{"compound": "SrPb2SnTe3S", "space_group": "Pm", "system": "+1% uniaxial strain along [100]", "method": "vdW-DF2", "calculated lowest direct bandgap [eV]": 1.084}
{"compound": "TaRh", "space_group": "Pnma", "method": "SCAN", "remark": "doubtful: it includes the strain energy of another functional's geometry", "formation energy per atom [eV per atom]": -0.49}
{"compound": "Os2NpSi2", "space_group": "I4/mmm", "method": "WC", "calculated energy gap [eV]": 0.00}
{"compound": "Ni6Rh3V2Ta", "space_group": "C2/m", "system": "+4.5% biaxial strain in the (100) plane", "method": "HISS", "calculated energy gap [eV]": 0.00}
{"compound": "Au2PbSiSe4", "space_group": "I222", "method": "PBEsol", "remark": "doubtful: it relaxed to a cell whose proportions differ from the given one's by over 8%", "calculated energy gap [eV]": 0.71}
{"compound": "PbHgAg2S2Te2", "space_group": "C2", "system": "-2% uniaxial strain along [010]", "method": "r2SCAN", "average volume per atom [A^3/atom]": 29.6}
{"compound": "AgAcTeO6", "space_group": "P312", "method": "PBEsol", "R(589 nm) [%]": 24.58, "index of refraction n for 589 nm light": 1.888, "Im(ñ) at 589 nm": 1.294, "index of refraction n for 193 nm light": 2.110, "Im(ñ) at 193 nm": 0.407}
{"compound": "PbHg2ZnTe4", "space_group": "R3m", "method": "r2SCAN", "average volume per atom [A^3/atom]": 28.6}
{"compound": "PdSe2", "space_group": "Pa-3", "method": "optPBE-vdW", "average volume per atom [A^3/atom]": 21.0, "lab value": "PdSe2 (Pbca): volume 21.20 Å³/atom (diffraction)"}
{"compound": "InSc2", "space_group": "I4/mmm", "method": "RPA@r2SCAN", "formation energy per atom [eV per atom]": -0.34}
{"compound": "rutile-type SiO2", "method": "GW (G₀W₀@PBEsol)", "calculated lowest direct bandgap [eV]": 8.180, "lab value": "optical gap 8.75 eV (single crystal, 290 K, optical absorption threshold)"}
{"compound": "CdCu3S3Se", "space_group": "Pmm2", "method": "LDA", "remark": "doubtful: it includes the strain energy of another functional's geometry", "formation energy per atom [eV per atom]": -0.30}
{"compound": "HgCd2Mg3Se6", "space_group": "P3m1", "method": "r2SCAN", "calculated energy gap [eV]": 1.14}
{"compound": "Ga2Ni", "space_group": "P4/mmm", "method": "r2SCAN", "density of electronic states g(E) within roughly 0.2 eV on either side of the Fermi level [states/eV per atom]": 0.459, "average band velocity magnitude at EF [10⁵ m/s]": 7.009}
{"compound": "Ti4CoSe8", "space_group": "C2/m", "system": "on the lattice of Ti4CoS8", "method": "HSE06", "density of electronic states g(E) within roughly 0.4 eV on either side of the Fermi level [states/eV per atom]": 0.362}
{"compound": "PtMo3B4", "space_group": "Pmmm", "system": "+1.5% uniaxial strain along [100]", "method": "HSE06", "density of electronic states g(E) within roughly 0.2 eV on either side of the Fermi level [states/eV per atom]": 0.322}
{"compound": "Cu2Ag", "space_group": "Cmcm", "system": "+4.5% shear strain between [100] and [010]", "method": "HSE06", "density of electronic states g(E) within roughly 0.2 eV on either side of the Fermi level [states/eV per atom]": 0.242, "strain energy [meV per atom]": 3.633, "shear stress component [GPa]": 2.069}
{"compound": "P4SeO7", "space_group": "P-1", "method": "TASK", "remark": "doubtful", "effective mass of electrons [mₑ]": 1.52}
{"compound": "TiAgScSe4", "space_group": "Imma", "method": "HSE06", "effective mass of electrons [mₑ]": 0.33}
{"compound": "AlIrO4", "space_group": "I41md", "method": "r2SCAN", "calculated energy gap [eV]": 0.00}
{"compound": "MnZn3Te2Se2", "space_group": "Cmm2", "method": "vdW-DF-cx", "remark": "not the ground state; doubtful", "effective mass of electrons [mₑ]": 0.99}
{"compound": "Cu2C3S3", "space_group": "P-1", "method": "PET-MAD-S 1.6 (machine-learned potential)", "G_Hill [GPa]": 21.40, "Young's modulus (Voigt–Reuss–Hill average) [GPa]": 56.68, "Hill-averaged Poisson ratio": 0.324, "isotropic aggregate VP [km/s]": 4.748, "shear sound speed (polycrystalline) [km/s]": 2.422, "elastic-constant Debye temperature TD [K]": 329.4}
{"compound": "PbSiC2", "space_group": "R3m", "method": "RPA@r2SCAN", "formation energy per atom [eV per atom]": 0.94}
{"compound": "TaHf2TiO8", "space_group": "C222", "method": "SOGGA11", "remark": "not the ground state", "net magnetization [μB/atom]": 0.08}